First-principles data

In experiments on Mo3Si (Pm-3n), the formation enthalpy is -125.2 kJ/mol, or -0.3244 eV/atom (298 K, combustion calorimetry).
Q: What does r2SCAN give for Cr3Si-type Mo3Si?
A: The formation enthalpy is -0.3 eV per atom.

Task: estimate the r2SCAN result for AuGaSn (space group P-6m2).
Answer: formation enthalpy 0.0 eV per atom

Q: What does r2SCAN give for strontium iron oxide (Sr2Fe3O8) (space group P-1)?
A: The formation enthalpy is -2.1 eV per atom.

Task: estimate the r2SCAN result for zirconium chromium silicide (ZrCr6Si6) (space group P6/mmm).
Answer: formation enthalpy -0.3 eV per atom

Q: What does HSE06 give for yttrium copper tungsten oxide (YCuW2O8) (space group P2/c)?
A: The formation enthalpy is -2.3 eV per atom.

Task: estimate the r2SCAN result for the Sc-Ta-Co compound Sc3TaCo4 (space group P4/mmm).
Answer: formation enthalpy -0.3 eV per atom

Q: What does r2SCAN give for La2MgAl3 (space group R-3m)?
A: The formation enthalpy is -0.4 eV per atom.

Task: estimate the r2SCAN+rVV10 result for InAsSe3 (space group Cmc21).
Answer: formation enthalpy -0.4 eV per atom

Task: estimate the r2SCAN result for ZrSnTe4 (space group P2/m).
Answer: formation enthalpy -0.6 eV per atom

Task: estimate the r2SCANh result for calcium yttrium niobium oxide (Ca2YNbO6) (space group P21/c).
Answer: formation enthalpy -3.4 eV per atom

Task: estimate the revTPSS result for the Sr-Au-Zn compound Sr2Au3Zn2 (space group Cmcm).
Answer: formation enthalpy -0.5 eV per atom

Q: What does r2SCAN+U give for NiAsO3 (space group P1)?
A: The formation enthalpy is -1.3 eV per atom.